Simulation summary

Compound, Space group, Case, experiment, Method, Remark, Result
manganochromite (Cr2MnO4), -, -, "density 4.97 g/cm³ (cubic, 293 K)", r²SCAN+U, -, calculated density 4.91 g/cc
Br2O4Sr3Te, Amm2, -, -, r2SCAN, -, average volume per atom 21.4 Å^3/atom
CoTcTi2, Fm-3m, -, -, r2SCAN, -, average volume per atom 13.9 Å^3/atom
CoNi2Sc4(0001) surface, R-3m, -, -, r2SCAN, -, work function 2.73 eV
M'-YTaO4, P2/c, -, YTaO4 (C2/c): band gap 5.0 eV (transmittance), HSE06, -, calculated smallest direct gap 6.12 eV
ε-CoSi, -, -, -, the RPA on formation and cohesion (on r²SCAN's orbitals), -, cohesive energy in the random-phase approximation 4.81 eV atom⁻¹
anti-Ruddlesden–Popper As2Ba4O, I4/mmm, -, -, AFQMC on cohesion (with the RPA's size correction), -, atomisation energy per atom calculated with AFQMC 4.011 eV atom⁻¹; correlation fraction of the cohesive energy (E_coh^corr/E_coh) 41 %
AlCo2(10-10) surface, P-3m1, -, -, r2SCAN, -, work function 4.40 eV
F2IKO2, Pca21, -, volume 17.53 Å³/atom (diffraction), r2SCAN, -, average volume per atom 17.5 Å^3/atom
C4NbZr3, Pm-3m, bands: pbesol, -, PBEsol+Gutzwiller, -, Gutzwiller mass enhancement m*/m 1.01; electronic specific heat coefficient per formula unit (Gutzwiller approximation) 3.9 mJ/(mol K²); √⟨m_z²⟩ on the most magnetic site (DFT+Gutzwiller) 1.63 μ_B
Ge5Si11(-231) surface, P1, -, -, r2SCAN, may be polar, E_surf 1.58 J/m²
GeSc2Te4(100) surface, C2/m, -, -, r2SCAN, -, E_surf 0.11 J/m²